1. orthorhombic GdAu2 [#70]: r2SCAN meta-GGA volume 21.9 Å³/atom
2. tetragonal NaBrF4 [#140]: r²SCAN+rVV10 volume 13.8 Å³/atom
3. rhombohedral Sr3LaP3 [#161]: r2SCAN meta-GGA volume 28.1 Å³/atom
4. hexagonal KLiSO4: r2SCAN meta-GGA volume 14.1 Å³/atom; vs expt.: volume 14.12 Å³/atom (diffraction)
5. YMn4In [F-43m]: r2SCAN meta-GGA volume 18.4 Å³/atom
6. orthorhombic GdBiCo2O6 [#26]: r2SCAN meta-GGA volume 10.8 Å³/atom
7. hexagonal YHSe [#194]: DFT (PBE) volume 16.8 Å³/atom
8. monoclinic K2PbO2 [#8]: r2SCAN meta-GGA volume 22.6 Å³/atom